First-principles data

Task: estimate the DFT-PBE result for Er2 Os3 W1 (P6<sub>3</sub>/mmc, No. 194).
Answer: bulk modulus K 206 GPa

Task: estimate the DFT-PBE result for L21 TmPd2In.
Answer: bulk modulus K 109 GPa

Task: estimate the DFT-PBE result for B2 C1 Ho1 (Pbam, No. 55).
Answer: bulk modulus K 183 GPa

Q: What does DFT-r2SCAN give for Sc1 Se2 Ti1 (P-3m1, No. 164)?
A: The bulk modulus K is 82 GPa.

Task: estimate the DFT-r2SCAN result for Sc3Rh5B2 (P4/mbm).
Answer: bulk modulus K 189 GPa

Q: What does DFT-r2SCAN give for Cr2 Sc1 (I4<sub>1</sub>22, No. 98)?
A: The bulk modulus K is 69 GPa.

Task: estimate the DFT-r2SCAN result for Ir2 K1 Si2 (I4/mmm, No. 139).
Answer: bulk modulus K 60 GPa

Task: estimate the DFT-PBE result for NaBH4 (P42/nmc).
Answer: bulk modulus K 19 GPa
As measured, it has a bulk modulus of 22.2 GPa (tetragonal).

Q: What does DFT-r2SCAN give for LiScS2 (R-3m)?
A: The bulk modulus K is 59 GPa.

Task: estimate the DFT-r2SCAN result for Ir2 La1 Sn2 (P4/nmm, No. 129).
Answer: bulk modulus K 137 GPa

Task: estimate the r2SCAN+U result for O1 U1 (R-3m, No. 166).
Answer: bulk modulus K 130 GPa

Task: estimate the r2SCAN+rVV10 result for Li2 O6 Si1 Te1 (Pnn2, No. 34).
Answer: bulk modulus K 150 GPa

Q: What does r2SCAN+rVV10 give for Cs2 H6 Kr1 Ni1 (Fm-3m, No. 225) (spin-unpolarized)?
A: The bulk modulus K is 18 GPa.

Task: estimate the DFT-r2SCAN result for TaCuAlH (P4/nmm).
Answer: bulk modulus K 171 GPa

Task: estimate the DFT-r2SCAN result for Cd2 H1 Rh1 (P4/mmm, No. 123).
Answer: bulk modulus K 83 GPa

Q: What does r2SCAN+rVV10 give for Bi2 Te3 (P6<sub>3</sub>/mmc, No. 194) (spin-unpolarized)?
A: The bulk modulus K is 28 GPa.
When Bi2 Te3 (R-3m) is measured, the bulk modulus is 37.4 GPa (at room temperature).

Q: What does DFT-r2SCAN give for C2 P1 Ta3 (P6<sub>3</sub>/mmc, No. 194)?
A: The bulk modulus K is 286 GPa.

Task: estimate the DFT-r2SCAN result for Cd1 Li2 Si1 (P2/m, No. 10).
Answer: bulk modulus K 40 GPa

Q: What does r2SCAN+rVV10 give for spinel HgIn<sub>2</sub>S<sub>4</sub>?
A: The bulk modulus K is 76 GPa.

Task: estimate the DFT-r2SCAN result for Gd1 H1 P1 Ru1 (P4/nmm, No. 129).
Answer: bulk modulus K 115 GPa

Q: What does DFT-PBE give for La3Cr2N6 (I4/mmm)?
A: The bulk modulus K is 158 GPa.

Q: What does DFT-r2SCAN give for RaSi7P10 (P1) (no spin)?
A: The bulk modulus K is 60 GPa.

Q: What does DFT-r2SCAN give for H1 O8 V4 (Pm, No. 6)?
A: The bulk modulus K is 206 GPa.

Q: What does DFT-r2SCAN give for Nd1 P2 Ru2 (I4/mmm, No. 139)?
A: The bulk modulus K is 95 GPa.

Q: What does r2SCAN+rVV10 give for B1 F7 Mg1 Sr1 (P2<sub>1</sub>/m, No. 11)?
A: The bulk modulus K is 74 GPa.

Task: estimate the DFT-r2SCAN result for guyanaite (CrO(OH)) (Pmn2<sub>1</sub>, No. 31).
Answer: bulk modulus K 182 GPa
When CrO(OH) (Pmn21) is measured, the bulk modulus is 191 GPa (300 K, synchrotron X-ray diffraction to 6.2 GPa).

Q: What does DFT-PBE give for Ga2 N3 Zr5 (R-3m, No. 166)?
A: The bulk modulus K is 159 GPa.

Task: estimate the DFT-r2SCAN result for Eu1 Ga2 Rh1 (Cmcm, No. 63).
Answer: bulk modulus K 66 GPa

Task: estimate the DFT-r2SCAN result for P1 Ta1 V1 (Pnma, No. 62).
Answer: bulk modulus K 241 GPa

Q: What does DFT-r2SCAN give for Au7 In3 Pt2 (P4/mmm, No. 123)?
A: The bulk modulus K is 144 GPa.

Q: What does DFT-r2SCAN give for osarsite (OsAsS)?
A: The bulk modulus K is 184 GPa.

Task: estimate the DFT-PBE result for B1 Cr1 Ga1 (Cmcm, No. 63).
Answer: bulk modulus K 181 GPa